Q: What does r²SCAN give for InTaO4 (space group P1) (remark: doubtful)?
A: The harmonic mean of the directional hole effective masses is 6.668 m0.

Task: estimate the WC result for Li2CdPbO4 (space group P2/m).
Answer: E_form -1.49 eV atom⁻¹

Task: estimate the HSE result for S3Sb4 (space group R-3m, rhombohedral) (+1% biaxial strain in the (0001) plane).
Answer: calculated bandgap 0.00 eV

Q: What does HISS give for Cd5Hg3Se6Te2 (space group R3m, rhombohedral) (-0.75% uniaxial strain along [1-100])?
A: The V/N is 30.0 A^3/atom.

Task: estimate the DFT-LDA result for AlCo2Mn (space group Fm-3m, cubic) (-1.5% biaxial strain in the (001) plane).
Answer: orbital moment of the most magnetic element 0.026 μB

Q: What does PET-OMat-S (machine-learned potential) give for Mo4NbTi3 (space group P4/mmm, tetragonal)?
A: The elastic stiffness c11 is 186.1 GPa, the elastic stiffness c12 is 188.1 GPa, the elastic stiffness c13 is 150.2 GPa, the elastic stiffness c33 is 224.6 GPa and the elastic stiffness c44 is -2.00 GPa.

Q: What does HSE give for ZrMo2SiC4 (space group P3m1) (+0.5% biaxial strain in the (11-20) plane)?
A: The density of states within about 0.2 eV of the Fermi energy is 0.234 states/eV per atom.

Task: estimate the PET-OMat-S (machine-learned potential) result for As3Ga5NP (space group P1, triclinic) (P1 order with 40% unlike pairs).
Answer: V/N 20.3 A^3/atom

Q: What does PET-OMat-S (machine-learned potential) give for Pt8Ti (space group I4/mmm, tetragonal)?
A: The V/N is 15.4 A^3/atom.
Experiment gives it a volume of 14.96 Å³/atom (diffraction).

Task: estimate the HSE result for Ag3Ga2LaO6 (space group C2/m, monoclinic) (+2% uniaxial strain along [100]).
Answer: electron effective mass 0.40 m0

Task: estimate the DFT-LDA result for CoGa5Hf (space group P4/mmm, tetragonal).
Answer: density of states within about 0.2 eV of the Fermi energy 0.347 states/eV per atom

Task: estimate the GGA-PBEsol result for CaGeIn2O6 (space group R-3, rhombohedral).
Answer: lowest ω_opt(Γ) (< 0 if imaginary) 121.7 cm-1, relative permittivity εr (electronic contribution, averaged over directions) 3.915, n_avg (long-wavelength limit, mean over directions) 1.979 and double refraction (ne − no) -0.237

Task: estimate the GGA-PBEsol result for Fe2Sn4Zn (space group R-3m, rhombohedral) (remark: not the ground state).
Answer: net magnetic moment μ 0.31 Bohr magnetons per atom

Q: What does GGA-PBEsol give for Au3W (space group Pmmn, orthorhombic)?
A: The bulk elastic modulus is 216 GPa.

Q: What does MACE-MPA-0 (machine-learned potential) give for C2CrN2Ti3 (space group P-6m2, hexagonal) (remark: without LO-TO splitting)?
A: The maximum zone-center phonon frequency (no LO-TO splitting) is 605 cm-1.

Task: estimate the MS-B86bl result for InMnVF6 (space group P312).
Answer: net magnetic moment μ 0.78 Bohr magnetons per atom